Simulation summary

formula; space group; case; method; remark; result; measured
AlNi(11-20); R-3m; film 4.1 angstroms in thickness; LDA; -; vacuum work function 4.4 eV; AlNi (CsCl structure (B2), Pm-3m): work function 4.81 eV ((110) face, photoemission low-energy cutoff)
rock-salt AlN; -; substitutional Ge impurity at the Al site (Ge_Al), 1/16 substitution; PBE; doubtful: the moment doesn't fit the electron count, so bands are partly filled on this k-mesh; "calculated maximum gap around the Fermi energy 1.808 eV; calculated energy separation between the highest filled and lowest empty states 0.000 eV"; undoped AlN (hexagonal, P63mc): band gap 5.9 eV (293 K)
AlIn3O6; R3; -; HSE06; -; calculated band-gap energy 3.7 eV; -
Al2AsBGa3Sb5; P1; neutral H interstitial (H_i), 24 atoms/cell; LDA; -; calculated energy separation between the highest filled and lowest empty states 0.000 eV; -
Ge5Si; Imm2; neutral antisite Ge on the Si sublattice (Ge_Si), -0.75% biaxial strain in the (001) plane, 54-atom supercell; LDA; -; "calculated maximum gap around the Fermi energy 0.340 eV; calculated energy separation between the highest filled and lowest empty states 0.340 eV"; -
Ga2Hf; I41/amd; -; PBEsol; -; calculated band-gap energy 0.0 eV; -
cubic Mg2Si(110); -; film 9.0 angstroms in thickness; r²SCAN; -; γ_surf 0.9 J/m2; -
Na3As-type Na3Sb(0001); -; film 14.2 angstroms in thickness; PBE; doubtful: it includes the strain energy of another functional's geometry; γ_surf 0.3 J/m2; -
GeSi2; P3m1; neutral Ge vacancy (V_Ge) (next to 4 Ge), 36 atoms/cell; PBEsol; doubtful; "net spin magnetisation per cell 0.271 μ_B; highest spin moment of any atom 0.046 μ_B"; -
Ge5Si3Sn2; C2; -; PBEsol; -; "cell parameter a 12.83 Å; cell parameter along the b axis 5.763 Å; length of lattice vector c 9.073 Å; theoretical density 4.775 g/cm^3; mean distance to the closest neighbouring atom 2.447 Å; conventional unit-cell parameter β 134.8 deg"; -
GeO8Si3; Cmmm; neutral O vacancy (V_O) (site 3 of 3), supercell size: 24 atoms, reference: pure elements; PBE; -; defect formation enthalpy ΔHf 4.5 eV; -
SnGeTe2; Cm; -; r²SCAN; -; "cell parameter a 7.885 Å; cell parameter along the b axis 4.333 Å; length of lattice vector c 7.521 Å; theoretical density 6.086 g/cm^3; mean distance to the closest neighbouring atom 2.880 Å; mean separation ⟨d⟩ between tellurium and its 6 closest neighbors 3.139 Å"; -
Al2AsGa2Sb3; R3m; -; PBE; -; "cell parameter a 4.328 Å; length of lattice vector c 42.23 Å; theoretical density 4.608 g/cm^3; mean distance to the closest neighbouring atom 2.612 Å; shortest nearest-neighbor distance 2.483 Å"; -
C3HfTa2(001); Immm; film 9.6 angstroms in thickness; PBE; -; vacuum work function 4.3 eV; -
CdHgS5Zn3(11-20); R3m; film 5.9 angstroms in thickness; PBEsol; -; IP 6.0 eV; -
Co2NiRh; Pmm2; -; PBEsol; -; "density of states within about 0.4 eV of the Fermi energy 1.163 states/eV per atom; electron spin polarization in an energy window around EF -40.44 %; highest spin moment of any atom 1.843 μ_B"; -
Li4SSe; R-3m; N substituting for S, 1 in 4; PBE; doubtful: the moment doesn't fit the electron count, so bands are partly filled on this k-mesh; "calculated maximum gap around the Fermi energy 2.594 eV; calculated energy separation between the highest filled and lowest empty states 0.000 eV"; -
Hf2Ni3Si4(110); Cmce; film 4.8 angstroms in thickness; PBEsol; -; density of states within about 0.2 eV of the Fermi energy 0.596 states/eV per atom; -
MoS8W3; Pmm2; neutral antisite Mo on the W sublattice (Mo_W) (site 1 of 3), supercell size: 24 atoms, reference: pure elements; rev-vdW-DF2; doubtful: it includes the strain energy of another functional's geometry; defect formation enthalpy ΔHf -0.2 eV; -
CaLi2Nb2O7; Cmcm; -; PBEsol; -; electron band mass 0.51 m_e; -
zinc-blende HfC; F-43m; Ga substituting for Hf, 1 in 16; PBE; -; "cell parameter a 5.021 Å; mean distance between the dopant and its 4 nearest neighbours 2.142 Å; change in average atomic volume -1.116 %"; -
S4SnZr; P2/m; 2D form, 4L; PBE+D3(BJ); -; "mean distance to the closest neighbouring atom 2.556 Å; distance between the outermost atomic planes 20.25 Å; average interlayer spacing 5.766 Å"; -
Li4CaMgSi2; R3m; (11-20) surface, 6.7 Å film; PBE; -; IP 3.5 eV; -
CaCoNiAs2; I-4m2; -; MACE-MPA-0 (machine-learned potential); -; bulk modulus B0 73 GPa; -
In4Li5(0001); P-3m1; film 8.8 angstroms in thickness; PET-OMat-S (machine-learned potential); -; γ_surf 0.5 J/m2; -
Al2GaInNP3; Pm; -; PBEsol; doubtful: it includes the strain energy of another functional's geometry; InGaAl2N4–InGaAl2P4 mixing energy (Pm endmembers as reference) 122.0 meV/atom; -
NbS4Ti; P-6m2; neutral Ti vacancy (V_Ti), supercell size: 24 atoms, reference: pure elements; r2SCAN+D3(BJ); doubtful: the cells may differ in a second way, such as a distortion that only some of them made, so their differences needn't come from the stated change; defect formation enthalpy ΔHf 6.3 eV; -
InN3Sc2(10-10); P-3m1; film 5.6 angstroms in thickness; PBE; -; conduction band minimum below the vacuum level 3.5 eV; -
L12-ordered Fe3Pt(111); -; film 6.4 angstroms in thickness; PBEsol; -; γ_surf 2.3 J/m2; -
Se; C2; -; PET-OMat-S+D3(BJ) (machine-learned potential); -; "Voigt–Reuss–Hill shear modulus 14.99 GPa; VRH-averaged elastic modulus E 37.54 GPa; polycrystalline Poisson's ratio ν (Hill average) 0.252"; "Se (P3121): shear modulus 9 GPa; Se (amorphous): Young's modulus 10.3 GPa (293 K), Poisson's ratio 0.33"
auricupride (AuCu3); -; (111) face, film 6.5 angstroms in thickness; MS2; -; vacuum work function 5.0 eV; -
Mo(111); Im-3m; film 6.3 angstroms in thickness; SCAN; -; density of states within about 0.2 eV of the Fermi energy 0.985 states/eV per atom; -